DFT results

1. Sc₃AlO₆ in R3̄, no. 148, using the AlIn₃O₆ cell parameters: GGA-PBEsol calculated band gap 3.87 eV
2. β-quartz germania in P6₂22, no. 180: GGA-PBE calculated band gap 3.01 eV; vs lab value: GeO2 (rutile, P42/mnm): band gap 4.68 eV
3. W₃MoS₄Se₄ in P3m1, no. 156, -1.2% axial strain in the [11̄00] direction: GFN1-xTB (tight binding) calculated band gap 1.30 eV
4. β-sodium disulfide, initialized in the P63/mmc phase: PBE+D3(BJ) calculated band gap 1.23 eV
5. Rb₃NaLi₄S₄ in P4̄3m, no. 215: r²SCAN calculated band gap 2.71 eV
6. WMoS₄ in P6̄m2, no. 187, at 3 gigapascals: TPSS calculated band gap 0.62 eV; vs lab value: WMoS4 (alloy, P63/mmc) at ambient pressure: band gap 1.4 eV (photoluminescence at ambient conditions)
7. Na3LiS4 in P-3m1, +2.4% biaxial strain in the (0001) plane: GW (G0W0 from PBE) calculated band gap 3.01 eV
8. tellurium dichloride in P4₂/mnm, no. 136: LDA calculated band gap 0.76 eV
9. WSeO₆ in Fm3̄m, no. 225: HSE calculated band gap 2.20 eV
10. AgGaTe2 in I-42d: r²SCAN calculated band gap 0.72 eV; vs lab value: band gap 1.32 eV
11. tin diselenide, freestanding sheet, using the SnS₂ cell parameters: HSE03 calculated band gap 1.05 eV
12. Ge₃TiO₈ in Immm, no. 71: GGA-PBEsol (remark: doubtful) calculated band gap 1.63 eV
13. AuAlSSe in Cc, no. 9: GGA-PBEsol calculated band gap 1.12 eV
14. Ge₂VSbTe₅ in P3m1, no. 156, (0001) in-plane biaxial strain of -2.25%: HSE (remark: doubtful: the run may have ended in a false, metastable or unconverged electronic or spin state) calculated band gap 0.00 eV
15. InGaN₂ in P3m1, no. 156, -0.75% axial strain in the [11̄00] direction: HSE06@PBE calculated band gap 1.32 eV; vs lab value: In0.5Ga0.5N (alloy, wurtzite, P63mc): band gap 1.75 eV (film, 295 K, optical absorption)
16. GaSc₃N₄ in P6̄m2, no. 187: r²SCAN calculated band gap 1.59 eV
17. Mg₂Cd₂SSeTe₂ in Pmm2, no. 25, (001) in-plane biaxial strain of -0.5%: GGA-PBEsol calculated band gap 1.03 eV
18. Ti₄Si₃Ge in P2/m, no. 10, +2% equibiaxial strain in (100), other strain components zero: r²SCAN calculated band gap 0.00 eV
19. MoCr3O8 in P2/m, -2.4% uniaxial strain along [001]: GGA-PBE calculated band gap 0.00 eV
20. Zr₂HfO₆ in I4/mmm, no. 139, at 6 gigapascals: WC calculated band gap 3.39 eV
21. KLiSe in P4/nmm, +1.6% uniaxial strain along [100]: GW (G0W0 from PBE) calculated band gap 4.22 eV
22. α-calcium pentafluoroaluminate in C2/c, no. 15, +1.5% shear deformation between [001] and [010]: PBE0@PBE calculated band gap 10.17 eV
23. Ga₃InN₄ in R3̄m, no. 166, at 20 gigapascals: GGA-PBE calculated band gap 1.00 eV; vs lab value: In0.25Ga0.75N (alloy, wurtzite, P63mc): band gap 2.71 eV (film, spectroscopic ellipsometry)
24. Li2BiNbO6 in R3, +1.5% uniaxial strain along [0001]: GW (G0W0 from PBE) calculated band gap 2.59 eV
25. phosphorus, freestanding sheet: vdW-DF-C09 calculated band gap 0.71 eV
26. Ga₄Al₃P₇ in R3m, no. 160: HSEsol calculated band gap 2.10 eV
27. TaV₂MoSe₆ in R3, no. 146, (0001) in-plane biaxial strain of +1.5%: GGA-PBE (remark: doubtful) calculated band gap 0.00 eV
28. D023 hafnium trialuminide, +3% equibiaxial strain in (110), other strain components zero: GGA-PBEsol calculated band gap 0.00 eV; vs lab value: unstrained HfAl3 (I4/mmm): band gap 0 eV (metallic, no gap)
29. Ta₂V₃Si in P6₃/mmc, no. 194, (0001) in-plane biaxial strain of +4.5%: GGA-PBE calculated band gap 0.00 eV
30. AuSn in P6₃/mmc, no. 194, using the PtSn cell parameters: LDA (VWN)+SOC calculated band gap 0.00 eV; vs lab value: unstrained AuSn (B8_1, P63/mmc): band gap 0 eV (a metal, no gap)
31. Ga3AsBi2 in P3m1, on the lattice of Ga3AsSb2: GGA-PBEsol calculated band gap 0.00 eV
32. In₆WO₁₂ in R3̄, no. 148: r²SCAN calculated band gap 2.67 eV